Calculated properties

KCo$_2$Al$_9$ [P6/mmm, no. 191]
functional: LDA
volume per atom: 16.8 Å^3/atom

NbMoN$_2$ [P$\bar{6}$m2, no. 187]
functional: MACE-MPA-0 (machine-learned potential)
volume per atom: 10.6 Å^3/atom

HgPtAs$_2$ [R3m, no. 160]
functional: PBE
volume per atom: 25.4 Å^3/atom

Al7P2As5 [R3m]
functional: PET-OMat-S (machine-learned potential)
volume per atom: 22.7 Å^3/atom

Li$_2$CoGeO$_4$ [P2/m, no. 10], under uniaxial strain of +2% in the [010] direction
functional: rigid-ion Morse (force field)
volume per atom: 9.0 Å^3/atom

HfSn3O8 [Cmmm]
functional: PBEsol
volume per atom: 12.3 Å^3/atom

MnTiO$_3$-II, +1.5% isotropic strain within the (0001) plane
functional: MACE-MPA-0 (machine-learned potential)
volume per atom: 11.6 Å^3/atom
experiment: unstrained MnTiO3 (R-3): volume 10.89 Å³/atom (diffraction)

ordered AlAs$_{0.5}$P$_{0.5}$ [P$\bar{4}$m2, no. 115]
functional: SevenNet-l3i5 (machine-learned potential)
volume per atom: 22.0 Å^3/atom

CuZr [Cmcm], +3% uniaxial strain along [001]
functional: PBEsol
volume per atom: 17.1 Å^3/atom

hexagonal-diamond Ge [P63/mmc], +1.6% uniaxial strain along [11-20]
functional: PBE
volume per atom: 24.4 Å^3/atom
experiment: unstrained Ge (Fd-3m): volume 22.63 Å³/atom (diffraction)

Pb3HfTi2O9 [Cmmm]
functional: PBEsol
volume per atom: 12.7 Å^3/atom

Ga$_2$ScAlO$_6$ [P1, no. 1], +0.5% isotropic strain within the (100) plane
functional: PBEsol
volume per atom: 10.8 Å^3/atom

Zr2Se3S [Cm], -0.5% biaxial strain in the (100) plane
functional: GFN1-xTB (tight binding)
remark: doubtful: it relaxed to a cell whose proportions differ from the given one's by over 8%
volume per atom: 23.6 Å^3/atom

CoCu2Al [R-3m]
functional: PBEsol
volume per atom: 12.0 Å^3/atom

ScTiO3 [Pm-3m], at 4 GPa
functional: PBE+rVV10L
volume per atom: 11.0 Å^3/atom

PbSi3CGe3 [R3m]
functional: r2SCAN
volume per atom: 20.1 Å^3/atom

TiNbCSi [R3m, no. 160]
functional: PBEsol
volume per atom: 13.3 Å^3/atom

Sr$_3$ZrTi$_2$O$_9$ [P$\bar{3}$m1, no. 164]
functional: MACE-MPA-0+D3(BJ) (machine-learned potential)
volume per atom: 12.8 Å^3/atom

NaMgNdHg [F$\bar{4}$3m, no. 216], under uniaxial strain of -2% in the [001] direction
functional: PBEsol
remark: not the ground state
volume per atom: 26.0 Å^3/atom

wurtzite AlN, under uniaxial strain of -2% in the [0001] direction
functional: PBE+D2
volume per atom: 10.4 Å^3/atom
experiment: unstrained AlN (P63mc): volume 10.43 Å³/atom (diffraction)

TiRu$_2$IrO$_8$ [P2/m, no. 10], under uniaxial strain of +1.6% in the [100] direction
functional: vdW-DF2
volume per atom: 11.5 Å^3/atom

KNbO$_3$ [Pm$\bar{3}$m, no. 221], +3% isotropic strain within the (001) plane
functional: PET-MAD-S 1.6+D3(BJ) (machine-learned potential)
volume per atom: 13.3 Å^3/atom
experiment: unstrained KNbO3 (P4mm): volume 12.98 Å³/atom (diffraction)

GeSiCSn [R3m]
functional: PBE
volume per atom: 19.1 Å^3/atom

beta-brass (CuZn) [Pm-3m]
functional: PET-OMat-S (machine-learned potential)
volume per atom: 13.0 Å^3/atom
experiment: volume 12.77 Å³/atom (diffraction)